First-principles data

Q: What does r2SCAN give for Fe4CoPd3B4 (Amm2)?
A: The mean atomic volume is 10.3 Å³/atom.

Experiment gives unstrained SbSeI (Pnma) a volume of 31.15 Å³/atom (diffraction).
Q: What does r2SCAN+D3(BJ) give for SbSeI (Pnma) ((001) biaxial strain, ε = +1.5%)?
A: The mean atomic volume is 32.6 Å³/atom.

Experiment gives GaAgS2 (I-42d) a volume of 21.15 Å³/atom (diffraction).
Q: What does LDA give for chalcopyrite GaAgS2 (I-42d)?
A: The mean atomic volume is 20.5 Å³/atom.

Task: estimate the SCAN+rVV10 result for TaNbPd (P4/nmm).
Answer: average DOS within approximately ±0.2 eV of the Fermi level 0.736 states/eV per atom

Q: What does HSE06 give for NiSrSO6 (P312)?
A: The theoretical lowest direct bandgap is 3.100 eV.

Q: What does HSE03 give for Zr2TiHfO2 (P1) (at 6 GPa)?
A: The theoretical E_gap is 0.00 eV.

Task: estimate the r2SCAN result for VHfTi2N4 (R3m) (+3% biaxial strain parallel to (0001), zero out-of-plane strain).
Answer: average DOS within approximately ±0.2 eV of the Fermi level 0.531 states/eV per atom, strain energy Es 34.24 meV atom⁻¹ and mean in-plane stress σ∥ (positive = tensile) 17.85 GPa

Q: What does PBEsol+SOC give for NiCoMnV (Pmmm) (remark: doubtful)?
A: The average DOS within approximately ±0.2 eV of the Fermi level is 0.932 states/eV per atom, the maximum atom-resolved spin moment is 1.723 μ_B and the magnitude of the largest atomic orbital magnetic moment is 0.015 μ_B.

Q: What does MACE-MPA-0 (machine-learned potential) give for In3V2Hf3 (Immm)?
A: The mean atomic volume is 19.8 Å³/atom.

Q: What does mBJ give for hexagonal Y2O3 (P-3m1) (uniaxial [1-100] strain of -3.6%)?
A: The hole effective mass (harmonic mean over directions) is 1.196 m₀.

Task: estimate the PBEsol result for In2AgAu9 (I4/mmm) (I4/mmm-ordered, unlike-pair fraction 56%).
Answer: average DOS within approximately ±0.4 eV of the Fermi level 0.328 states/eV per atom and relative energy E_rel (reference: P4/mmm ordering) -2.577 meV atom⁻¹

Q: What does HSE06 give for In2Ru8NbSc5 (P2/m)?
A: The mean atomic volume is 16.1 Å³/atom.

Task: estimate the MACE-MPA-0 (machine-learned potential) result for B2 AlPd (Pm-3m) (uniaxial [111] strain of -1%).
Answer: mean atomic volume 14.3 Å³/atom

Q: What does PBEsol give for Li2Ge2Te3 (C2/m)?
A: The absorption edge at α = 10 μm⁻¹ is 1.103 eV, the optical reflectivity at a wavelength of 589 nm is 51.32 %, the refractive index at a wavelength of 589 nm is 3.348, the imaginary refractive index (589 nm) is 2.933, the refractive index at a wavelength of 193 nm is 1.363 and the imaginary refractive index (193 nm) is 1.871.

Q: What does r2SCAN give for Pb3SiC (Cm)?
A: The mean atomic volume is 26.4 Å³/atom.

Experiment gives HgTe (F-43m) at ambient pressure a band gap of 0.0 eV (300 K).
Q: What does HSE06 give for HgTe (P63/mmc) (at 1 GPa) (remark: doubtful: it relaxed to a cell whose proportions differ from the given one's by over 8%)?
A: The theoretical E_gap is 0.00 eV.

Task: estimate the MACE-MPA-0 (machine-learned potential) result for GaSeO (P1) (remark: doubtful).
Answer: modulus of rigidity (Hill average) 22.83 GPa, modulus of elasticity (Hill average) 60.79 GPa, Poisson's ratio from the Hill-averaged bulk and shear moduli 0.331, longitudinal acoustic velocity (polycrystalline average) 4.136 km s⁻¹, shear sound speed (polycrystalline) 2.077 km s⁻¹ and θD from elastic constants 268.5 K

Task: estimate the MACE-MPA-0 (machine-learned potential) result for Ga5In3P5As3 (Pmm2).
Answer: mean atomic volume 24.0 Å³/atom

Task: estimate the r2SCAN result for Al5CuRh4 (P4/mmm) ((001) biaxial strain, ε = -1.2%) (remark: doubtful).
Answer: average DOS within approximately ±0.2 eV of the Fermi level 0.213 states/eV per atom

Task: estimate the PET-MAD-S 1.6 (machine-learned potential) result for Ta2RhIrBa2F2 (P-4m2).
Answer: E_f -1.36 eV/atom

Task: estimate the PBEsol result for Pd6MnV (P4/mmm).
Answer: mass density 10.91 g/cm³, average nearest-neighbor distance ⟨dNN⟩ 2.691 Å, length of lattice vector a 5.446 Å, c-axis length 3.819 Å and ⟨dNN⟩ (V site, 12-fold coordination) 2.699 Å

Task: estimate the HSE06 result for LaSH (P-6m2).
Answer: theoretical E_gap 2.81 eV

Q: What does PBEsol give for Al4Ag5 (Immm)?
A: The average DOS within approximately ±0.2 eV of the Fermi level is 0.354 states/eV per atom.

Task: estimate the WC result for Zn3CdS3Se (P3m1).
Answer: hole effective mass (harmonic mean over directions) 0.380 m₀, modulus of rigidity (Hill average) 22.81 GPa, modulus of elasticity (Hill average) 61.53 GPa, C11 101.7 GPa and C12 52.86 GPa